Calculated properties

1. VOCl (Pmmn, no. 59): DFT (LDA) spin moment of vanadium 0.00 Bohr magnetons; vs experimental value: ordered moment 1.3 μB (for V, 2 K, neutron powder diffraction)